{"formula": "rhombohedral magnesium metagermanate", "sg": "R-3, No. 148", "case": "using the MgSnO3 cell parameters", "experimental value": "unstrained MgGeO3 (ilmenite structure, R-3): longitudinal speed of sound 7.97 km/s (polycrystal), transverse speed of sound 4.21 km/s (polycrystal)", "xc": "DFT (PBE)", "elastic modulus C33 [GPa]": 157.9, "elastic modulus C44 [GPa]": 33.44, "VRH Poisson's ratio": 0.226, "polycrystalline longitudinal sound velocity [km s⁻¹]": 5.864, "transverse acoustic velocity vT in polycrystalline form [km s⁻¹]": 3.490, "Debye temperature derived from elastic moduli [K]": 506.6}
{"formula": "tetragonal KMgBi", "sg": "P4/nmm, No. 129", "experimental value": "Debye temperature 212 K (single crystal, calorimetric, T^3 term of heat capacity)", "xc": "r2SCAN meta-GGA", "elastic modulus C33 [GPa]": 33.97, "elastic modulus C44 [GPa]": 10.51, "VRH Poisson's ratio": 0.235, "polycrystalline longitudinal sound velocity [km s⁻¹]": 3.043, "transverse acoustic velocity vT in polycrystalline form [km s⁻¹]": 1.790, "Debye temperature derived from elastic moduli [K]": 182.7}